Computed values

| compound | space group | case | functional | remark | computed energy gap [eV] | experiment |
|---|---|---|---|---|---|---|
| LiAgGa₂S₄ | I4̄, No. 82 | - | HSE06 | - | 3.20 | - |
| Al₃Hf₁₆N₁₂Cl | P6₃/mmc, No. 194 | nonmagnetic calculation | r²SCAN | - | 0.00 | - |
| brownmillerite Ca₂Al₂O₅ | - | - | HSE06 | - | 5.33 | - |
| HfZr₇Mo₁₆O₆₄ | C2/m, No. 12 | - | HSE06 | - | 4.53 | - |
| cubic pyrochlore Sc₂Ge₂O₇ | - | - | r²SCAN+rVV10 | - | 4.27 | - |
| Ba₁₂La₈ZrTi₇Nb₈O₆₀ | P3m1, No. 156 | - | HSE06 | - | 4.09 | - |
| YScZn | P4/nmm, No. 129 | - | r²SCAN | - | 0.00 | - |
| La2Co | C2/m | - | r²SCAN | - | 0.00 | - |
| MoSeS | P3̄m1, No. 164 | - | HSE06 | - | 1.24 | MoSeS (Janus 1H monolayer, P3m1): optical gap 1.75 eV (monolayer, 77 K, photoluminescence) |
| Ga2SnTe | I-42d | - | HSE06 | - | 0.69 | - |
| TbPt₂CuGa₂ | Cmmm, No. 65 | - | r²SCAN | 4f levels left out | 0.00 | - |
| Y₂₇BeB₅₃ | P6̄m2, No. 187 | nonmagnetic calculation | r²SCAN | - | 0.00 | - |
| In₃₁SbO₄₈ | R3, No. 146 | nonmagnetic calculation | r²SCANh | - | 1.05 | - |
| TiSn₇O₁₆ | Immm, No. 71 | - | DD-r²SCANH with spin-orbit coupling | - | 4.39 | - |
| Mg₃N₂ | Pmma, No. 51 | - | HSE06 | - | 2.36 | Mg3N2 (Ia-3): band gap 2.8 eV |
| Ti₃O₃N₂ | Cmcm, No. 63 | - | HSE06 | - | 2.73 | - |
| Ti₈V₁₅O₅₂(PO₄) | R3, No. 146 | - | r²SCAN | - | 2.41 | - |
| Y₈V₇SiO₃₂ | I4̄, No. 82 | - | B3LYP | - | 1.05 | - |
| CsAlTe₃ | P2₁/c, No. 14 | - | HSE06 | - | 2.04 | - |
| RbCuPdSe₅ | P2₁/m, No. 11 | - | r²SCAN+rVV10 | - | 1.12 | - |
| Bi₆TeO₁₂ | R3̄, No. 148 | - | DD-r²SCANH with spin-orbit coupling | - | 3.89 | - |
| CaHf(BO3)2 | R-3 | - | PBE0 | - | 7.75 | - |
| Mg₂CdZn₂Se₅ | Imm2, No. 44 | - | an optimally tuned hybrid with spin-orbit coupling | - | 3.06 | - |
| CsSnSbTe3 | P3m1 | - | HSE06 | - | 0.82 | - |
| zincblende BeS | - | - | HSE06 | - | 4.09 | band gap 5.5 eV |
| Cu₂ZnS₃ | P6₃/mmc, No. 194 | nonmagnetic calculation | r²SCAN | - | 0.00 | - |
| MnSc2O4 | Imma | - | HSE06 | - | 3.69 | - |
| Er2SnI2 | R-3m | - | HSE06 | 4f levels left out | 0.27 | - |
| Sr₂Te | R3̄m, No. 166 | - | vdW-DF3-opt2 | - | 0.00 | - |
| In4AsP3 | I-42m | - | G0W0 with spin-orbit coupling | - | 1.12 | - |
| alpha-AlO(OH) | - | - | HSE06 | - | 7.63 | - |
| NaNbWO₆ | Imma, No. 74 | - | HSE06 | - | 4.19 | - |